At the LDA level, In₃GaAl₂N₆ in P3m1, No. 156 shows a calculated minimum direct band gap of 0.621 eV.
At the PBE0@PBE level, ordered W₀.₅Mo₀.₅Te₂ in P6̄m2, No. 187 (+1.6% uniaxial strain parallel to [11̄00]) shows a calculated minimum direct band gap of 1.956 eV.
At the GLLB-SC level, TlBiBr4 in Cmmm shows a calculated minimum direct band gap of 2.502 eV.
At the PBEsol level, Pb3Zr2TiO9 in Cm (+0.75% uniaxial strain along [001]) shows a calculated minimum direct band gap of 2.800 eV.
According to GLLB-SC, ordered Cd₀.₈₇₅Hg₀.₁₂₅Te in Cm, No. 8 has a calculated minimum direct band gap of 1.169 eV.
According to PBE, ordered Ba₀.₅Ca₀.₅Hf₀.₅Zr₀.₅O₃ in Pmmm, No. 47 (at a pressure of 3 GPa) has a calculated minimum direct band gap of 3.515 eV.
At the PBE0@PBE level, GaAlS₃ in Cc, No. 9 (ε_biax = +1.5% in the (001) plane, all other strains zero) shows a calculated minimum direct band gap of 4.036 eV.
At the PBE+D3(BJ) level, BeGa₂O₄ in P2₁/m, No. 11 ((001)-plane biaxial strain: +2.4%) shows a calculated minimum direct band gap of 2.562 eV.
Experiment gives unstrained KTaO3 (Pm-3m) a smallest direct gap of 4.35 eV (single crystal, spectroscopic ellipsometry). At the HSE06@PBE level, KTaO3 in Pm-3m (+1.5% uniaxial strain along [110]) shows a calculated minimum direct band gap of 4.469 eV.
At the AM05 level, α-Ge₃N₄ shows a calculated minimum direct band gap of 2.061 eV.
At the HSE06@PBE level, ordered InSe₀.₅S₀.₅ in Pmn2₁, No. 31 (ε_biax = +1.6% in the (001) plane, all other strains zero) shows a calculated minimum direct band gap of 2.144 eV.
According to RPBE, Sc₂Se₂Te in I4̄m2, No. 119 (lattice fixed to that of Y₂Se₂Te) has a calculated minimum direct band gap of 0.620 eV.
At the r2SCAN level, wurtzite Si₀.₅Ge₀.₅ in P6₃mc, No. 186 (+2.4% uniaxial strain parallel to [112̄0]) shows a calculated minimum direct band gap of 0.448 eV.
At the PBE0 level, ordered AlSb₀.₂₅As₀.₇₅ in P3m1, No. 156 (lattice fixed to that of Ga₄SbAs₃) shows a calculated minimum direct band gap of 2.075 eV.
At the PBE0 level, Bi₂PbZrO₆ in Pmm2, No. 25 shows a calculated minimum direct band gap of 2.811 eV.
At the HSE06@PBE level, TaNbO₅ in C2/m, No. 12 (at a pressure of 1.5 GPa) shows a calculated minimum direct band gap of 3.740 eV.